compound	symmetry	experiment	method	remark	result
trigonal ordered Cd0.5Hg0.5S	P3m1	-	HISS	-	volume 25 A^3/atom
tetragonal Sr3PbTe4	P4/mmm	-	r2SCAN meta-GGA	-	cell parameter a 4.710 Å; lattice parameter c 13.36 Å; density 5.493 g/cm^3; nearest-neighbor distance averaged over all atoms 3.317 Å
tetragonal SrB2C2	I4/mcm	-	r2SCAN meta-GGA	without LO-TO splitting	top zone-centre optical mode 1249 cm^-1
AgZn2GaSe4	I-42m	a = 5.724, c = 11.337 Å (polycrystal, powder X-ray diffraction)	r2SCAN meta-GGA	-	cell parameter a 5.824 Å; lattice parameter c 11.21 Å; density 5.452 g/cm^3; nearest-neighbor distance averaged over all atoms 2.454 Å